DFT results

When a P-for-Se substitution in rhombohedral ZrTiCSe in No. 160 (1 in 7) is calculated with GGA-PBEsol, the DOS near E_F (about ±0.4 eV) is 0.363 states/eV per atom.

When the (11-20) surface of Sc2Ni2SnTe in R3m (8.6 Å film) is calculated with PET-OMat-S (machine-learned potential), the E_surf is 1.23 J m⁻².

We ran GGA-PBEsol on trigonal ordered Si0.75Ge0.25 in No. 156 and found that its volume per atom is 20.6 A^3/atom.

When monoclinic SnSSe in No. 11 is calculated with DFT-LDA (remark: doubtful: it includes the strain energy of another functional's geometry), the ΔH_f is -0.44 eV/atom.

When argutite (germanium dioxide) is calculated with PW91, the theoretical min. direct gap is 1.167 eV. In the lab, it shows a band gap of 4.68 eV (rutile, 10 K, optical absorption).

When the (010) surface plane of monoclinic ordered In0.25Ga0.25Al0.5P in No. 8 (5.9 Å film) is calculated with MACE-MPA-0 (machine-learned potential), the E_surf is 0.72 J m⁻².

When Si substituting for Ge in TiRuGe in P4/nmm (1 in 8) is calculated with GGA-PBEsol, the energy of substitution is -0.28 eV.

When the (001) surface plane of orthorhombic AgAs2 in No. 58 (9.1 Å film) is calculated with GGA-PBE, the workfunction is 4.23 eV.

We ran MACE-MPA-0 (machine-learned potential) on a Ga-for-Ge substitution in trigonal ordered Ge0.5SiSn0.5C in No. 156 (1 in 9) and found that its energy of substitution is -0.06 eV.

We ran SevenNet-0 (machine-learned potential) on As substituting for N (site 3 of 4) in Ga3AlN4 in P3m1 (1 in 16) and found that its energy of substitution is 4.98 eV.

We ran GGA-PBEsol on a (001) slab of chromium monoboride (CrB) (about 9 Å thick, with Nb for the outermost Cr) and found that its workfunction is 3.82 eV.

We ran GGA-PBEsol on InGa2Sb3 in P3m1 and found that its volume per atom is 30.6 A^3/atom.

We ran PET-OMat-S (machine-learned potential) on a neutral Ge interstitial in GeBi2Se4 in R3m (28-atom cell, from the pure elements) (remark: doubtful: it includes the strain energy of another functional's geometry) and found that its formation energy is 1.27 eV.

We ran DFT-LDA on a free-standing 2D crystal of trigonal ScGe2SbS5 in No. 156 (1 layer) (remark: doubtful) and found that its ionization potential is 6.59 eV.

When the (001) surface plane of cubic tin dioxide in No. 205 (7.7 Å film) is calculated with RPBE, the ionization potential is 7.05 eV. Measurements on SnO2 (rutile, P42/mnm) find an ionisation energy of 8.5 eV.

When neutral antisite As on the Ga sublattice (next to 2 As and 2 P) in monoclinic ordered In0.4Ga0.6P0.4As0.6 in No. 8 (30-atom cell) is calculated with GGA-PBEsol, the average outward relaxation of the first-neighbor shell around the defect is 0.117 Å and the maximum atomic displacement in the host lattice is 0.141 Å.